[DFT (LDA)] monoclinic Sn2Ge2SeSTe2 in Pm, No. 6, 2 + 2 superlattice: calculated band gap = 0.36 eV
[rVV10] tetragonal LaPd2Sb2 in P4/nmm, No. 129: density of states within about 0.4 eV of the Fermi level = 0.426 states/eV per atom
[DFT (PBE)] tetragonal ordered Hf0.5Zr0.5O2 in P-4m2, No. 115 (remark: doubtful): hole mass (harmonic mean over directions) = 1.220 m_e
[DFT (PBE)] trigonal lanthanum lutetium oxide (LaLuO3) in P3m1, No. 156: calculated band gap = 4.19 eV; vs experimental value: LaLuO3 (perovskite, Pnma): optical gap 5.6 eV
[DFT (r2SCAN)] trigonal Pd3CoSe2Te2 in P3m1, No. 156: energy of formation = -0.23 eV/atom
[rev-vdW-DF2] cobalt iodide (CoI2), 2D form, two layers, turned 180°, I over I: lattice constant a = 3.828 Å, mean distance to the nearest neighbour = 2.647 Å, height between the outermost atoms = 9.803 Å, spacing of the two layers' centres = 6.891 Å
[SevenNet-l3i5 (machine-learned potential)] trigonal Co2Zn2O2TeSe in P3m1, No. 156, 1 + 1 superlattice: volume = 17.6 Å³/atom
[DFT (PBEsol)] FeNiB2 in Pmn21: density of states within about 0.4 eV of the Fermi level = 0.491 states/eV per atom
[PBE+rVV10L] InGaSSe, 2D form, two layers, parallel, Se over In (remark: doubtful): ionization energy = 6.19 eV
[B3LYP] trigonal In2GaN3 in P3m1, No. 156: calculated band gap = 1.39 eV
[DFT (PBEsol)] CdGeN2 in P3m1: energy of formation = 0.22 eV/atom
[DFT (PBE)] defect chalcopyrite cadmium thiogallate in I-4, No. 82: volume = 23.5 Å³/atom; vs experimental value: volume 22.37 Å³/atom (diffraction)
[DFT (PBE)] orthorhombic TaNbCN in Pmm2, No. 25, 2 + 2 superlattice: mean distance from Ta to its 6 nearest neighbours = 2.249 Å
[DFT (r2SCAN)] tetragonal LaPd2Ge2 in I4/mmm, No. 139: volume = 19.5 Å³/atom
[PBE+D3(BJ)] calcium chloride (CaCl2), 2D form, two layers, parallel, Cl over a deeper Cl: ionization energy = 8.04 eV
[DFT (r2SCAN)] orthorhombic K2PtSe2 in Immm, No. 71 (remark: doubtful: it includes the strain energy of another functional's geometry): energy of formation = -1.06 eV/atom